Computed values

When tetragonal BTO (space group No. 99) (-2.4% strain applied along the [110] axis) is calculated with GGA-PBEsol (remark: doubtful), the cell parameter along the c axis is 4.097 Å and the distance from Ti to its farthest first-shell neighbor is 2.258 Å. Measurements on unstrained BaTiO3 (tetragonal, P4mm) find a = 3.995, c = 4.034 Å (phase stable 278-393 K).
We ran GGA-PBEsol on Ag$_{2}$FeCuBi$_{2}$O$_{8}$ (space group No. 81) (remark: doubtful) and found that its cell parameter along the c axis is 6.526 Å.
We ran r²SCAN on HfSiSe (space group P4/nmm) (-1% biaxial strain in the (100) plane) and found that its cell parameter along the c axis is 8.249 Å, its D$_{calc}$ is 8.883 g/cm³, its avg. NN distance r$_{NN}$ is 2.672 Å, its minimum first-shell coordination distance d$_{min}$ of Si is 2.544 Å, its distance from Si to its farthest first-shell neighbor is 2.774 Å and its out-of-plane strain ε$_{⊥}$ for the (100) orientation is 0.607 %. When unstrained HfSiSe (P4/nmm) is measured, a = 3.63, c = 8.32 Å (diffraction). When unstrained HfSiSe (tetragonal, P4/nmm) is measured, the density is 8.65 g/cm³ (X-ray density).
We ran r²SCAN on molybdenum trisulphide (MoS$_{3}$) (space group No. 74) (remark: doubtful: two programs disagree under PBEsol) and found that its cell parameter along the c axis is 5.602 Å.